Computed values

Task: estimate the PBE result for GeBiSbTe4 (No. 3).
Answer: volume 33.9 Å³/atom

Q: What does r2SCAN give for W2IrPt (No. 25)?
A: The volume is 15.1 Å³/atom.

Task: estimate the PET-OMAD-S (machine-learned potential) result for ordered CsGeCl1.5I1.5 (No. 115).
Answer: volume 34.5 Å³/atom

Q: What does PBE give for calcium cyanamide (CaCN2) (No. 166)?
A: The volume is 14.9 Å³/atom.
Measurements on it find a volume of 14.54 Å³/atom (diffraction).